| compound | space group | system | expt. | functional | remark | volume [Å³/atom] |
|---|---|---|---|---|---|---|
| LuNi5 | P6/mmm | -1% uniaxial strain along [1-100] | unstrained LuNi5 (P6/mmm): volume 13.39 Å³/atom (diffraction) | DFT (PBE) | - | 13 |
| γ''-FeN | - | at 3 GPa | FeN (F-43m) at ambient pressure: volume 9.99 Å³/atom (diffraction) | DFT-LDA | doubtful | 9 |
| NbTa₄TiC₆ | Cm | -3% uniaxial strain along [010] | - | PET-OMAD-S (machine-learned potential) | - | 11 |
| AlFe | Pm3̄m | +2% biaxial strain in the (110) plane | unstrained AlFe (Pm-3m): volume 12.32 Å³/atom (diffraction) | DFT (PBEsol) | - | 12 |
| ordered Cd₀.₇₅Zn₀.₂₅S₀.₅Se₀.₅ | R3m | +3% biaxial strain in the (11-20) plane | - | Stillinger-Weber (force field) | - | 26 |
| monoclinic InSe | C2/m | +0.75% biaxial strain in the (010) plane | - | PBE+D3 | doubtful: it relaxed to a cell whose proportions differ from the given one's by over 8% | 28 |
| TiTaPb₂O₆ | Fm3̄m | - | - | MACE-MPA-0 (machine-learned potential) | - | 13 |
| B2 AlRu | Pm3̄m | - | volume 13.39 Å³/atom (diffraction) | rVV10 | - | 14 |